Calculated properties

## HfSiO4 in Cmmm, -3% biaxial strain in the (001) plane
GGA-PBE results
remark: without LO-TO splitting
highest-frequency Γ mode without LO–TO splitting: 897 cm⁻¹
measured: unstrained HfSiO4 (I41/amd): highest zone-centre phonon = 1022 cm⁻¹ (powder, Raman spectroscopy)

## cubic perovskite CdCsF3
GGA-PBE results
remark: without LO-TO splitting
highest-frequency Γ mode without LO–TO splitting: 341 cm⁻¹

## 2H-InCuO2, -3% biaxial strain in the (0001) plane
PBE+D3(BJ) results
remark: without LO-TO splitting
highest-frequency Γ mode without LO–TO splitting: 704 cm⁻¹
measured: unstrained InCuO2 (3-layer polytype, R-3m): highest zone-centre phonon = 678 cm⁻¹ (powder, Raman)

## intermetallic Pt3IrAl4 in R3
PET-OMat-S (machine-learned potential) results
remark: without LO-TO splitting
highest-frequency Γ mode without LO–TO splitting: 352 cm⁻¹

## rocksalt TiN, +3% biaxial strain in the (001) plane, other dimensions held
GGA-PBE results
remark: without LO-TO splitting
highest-frequency Γ mode without LO–TO splitting: 494 cm⁻¹

## alpha-cristobalite SiO2
r2SCAN+rVV10 results
remark: without LO-TO splitting
highest-frequency Γ mode without LO–TO splitting: 1182 cm⁻¹
measured: highest zone-centre phonon = 1196 cm⁻¹ (powder, infrared spectroscopy)

## GeSb2S4, atomically thin sheet
MACE-MPA-0 (machine-learned potential) results
remark: without LO-TO splitting
highest-frequency Γ mode without LO–TO splitting: 283 cm⁻¹

## zinc-blende GaP in F-43m
GGA-PBEsol results
remark: without LO-TO splitting
highest-frequency Γ mode without LO–TO splitting: 355 cm⁻¹
measured: highest zone-centre phonon = 364.2 cm⁻¹ (far-infrared ellipsometry)

## tungsten molybdenum oxide WMoO6 in P4212
LDA results
remark: without LO-TO splitting
highest-frequency Γ mode without LO–TO splitting: 1063 cm⁻¹

## TiSiC2 in P63mc
r²SCAN results
remark: without LO-TO splitting
highest-frequency Γ mode without LO–TO splitting: 816 cm⁻¹

## GaCl2 in Pnna
GGA-PBEsol results
remark: without LO-TO splitting
highest-frequency Γ mode without LO–TO splitting: 374 cm⁻¹

## BaAl2HfO6 in I-42m
MACE-MPA-0 (machine-learned potential) results
remark: without LO-TO splitting
highest-frequency Γ mode without LO–TO splitting: 680 cm⁻¹

## sodium mercury bromide NaHgBr2 in R-3m
PET-OMat-S (machine-learned potential) results
remark: without LO-TO splitting
highest-frequency Γ mode without LO–TO splitting: 129 cm⁻¹

## LiPdGa2 in Fm-3m
AM05 results
remark: without LO-TO splitting
highest-frequency Γ mode without LO–TO splitting: 392 cm⁻¹

## lanthanum scandium aluminum oxide La2ScAlO6 in P4/mmm
CHGNet 0.3.0 (machine-learned potential) results
remark: without LO-TO splitting
highest-frequency Γ mode without LO–TO splitting: 713 cm⁻¹

## LiBr2F in P4/mmm
GGA-PBEsol results
remark: without LO-TO splitting
highest-frequency Γ mode without LO–TO splitting: 289 cm⁻¹

## Au4AlGa3O8 in P-3m1
MACE-MPA-0 (machine-learned potential) results
remark: without LO-TO splitting
highest-frequency Γ mode without LO–TO splitting: 615 cm⁻¹

## wurtzite SiGe in P63mc, +2% uniaxial strain along [1-100], other dimensions held
Tersoff (force field) results
remark: without LO-TO splitting
highest-frequency Γ mode without LO–TO splitting: 439 cm⁻¹
measured: Si0.5Ge0.5 (diamond-type random alloy, Fd-3m): highest zone-centre phonon = 490 cm⁻¹ (film, 300 K, Raman scattering)

## Ni2AuSbO4 in P2/m
MACE-MPA-0 (machine-learned potential) results
remark: without LO-TO splitting
highest-frequency Γ mode without LO–TO splitting: 437 cm⁻¹

## Ag4FCl3 in P4/mmm
GGA-PBEsol results
remark: without LO-TO splitting
highest-frequency Γ mode without LO–TO splitting: 275 cm⁻¹

## intermetallic LaNdBi2 in R-3m
PET-OMat-S (machine-learned potential) results
remark: without LO-TO splitting
highest-frequency Γ mode without LO–TO splitting: 128 cm⁻¹

## Zr3PbO4F6 in Fm-3m
GGA-PBEsol results
remark: without LO-TO splitting
highest-frequency Γ mode without LO–TO splitting: 652 cm⁻¹

## Mg5ZnSe6 in R3
LDA results
remark: doubtful; without LO-TO splitting
highest-frequency Γ mode without LO–TO splitting: 306 cm⁻¹

## hexagonal InN, at 4.5 GPa
r²SCAN results
remark: without LO-TO splitting
highest-frequency Γ mode without LO–TO splitting: 595 cm⁻¹
measured: InN (F-43m): highest zone-centre phonon = 457 cm⁻¹ (film, Raman scattering)